formula  symmetry  system  method  remark  result  observed
ZrAuAl  F-43m  -  evGW0@r2SCAN  -  computed Eg^dir 0.989 eV  -
hexagonal WSi2  P6222  +1% uniaxial strain along [1-100], other dimensions held  HSE  -  computed Eg^dir 1.147 eV  -
hexagonal MgB2  -  -  HSE03  -  computed energy gap 0.00 eV  band gap = 0 eV (a metal, no gap)
Al4NP3  Amm2  -  GFN1-xTB (tight binding)  without LO-TO splitting  highest phonon wavenumber at q = 0 (without LO–TO splitting) 435 cm⁻¹  -
HfZrCSb  P-6m2  -  HSE03+SOC  -  computed energy gap 0.00 eV  -
K2I3Cl  P-1  -  GGA-PBEsol  -  direction-averaged optical dielectric constant 4.233; orientationally averaged refractive index in the long-wavelength limit 2.058  -
Zr3Mg2  R-3m  -  MACE-MPA-0 (machine-learned potential)  -  volume per atom 22.3 Å³/atom  -
Tl2ZrCl4IBr  Cm  -  HSE  -  computed Eg^dir 3.657 eV  -
TaW7  P4/mmm  -  r²SCAN  -  computed energy gap 0.00 eV  -
MgSe2  R-3m  (0001)-plane biaxial strain: +3.6%  HSE  -  volume per atom 26.2 Å³/atom  -
SbAlNP  P222_1  -  MGGAC  -  electronic density of states near the Fermi level (within about 0.2 eV) 0.108 states/eV per atom  -
Ta2CrIr  P4/mmm  -  HISS  -  wavenumber of the lowest-lying optical phonon at the Brillouin zone centre (negative if imaginary) 115.7 cm⁻¹  -
LaPdSb  F-43m  -  GGA-PBEsol  doubtful  direction-averaged optical dielectric constant 18.40; lattice thermal conductivity at room temperature, averaged over x, y and z 2.355 W/m-K; isotropic average of the lattice thermal conductivity tensor at room temperature in the absence of isotopic disorder 2.374 W/m-K; orientationally averaged refractive index in the long-wavelength limit 4.289  -
AgZrZn2  Amm2  -  HSEsol  -  electronic density of states near the Fermi level (within about 0.2 eV) 0.388 states/eV per atom; Fermi velocity averaged over the Fermi surface 6.257 10⁵ m/s  -
NbSiSb  P4/nmm  -  optB88-vdW  -  formation energy per atom -0.28 eV per atom  -
MgAg2SnTe4  I-4  -  PBE0  -  computed Eg^dir 1.721 eV  -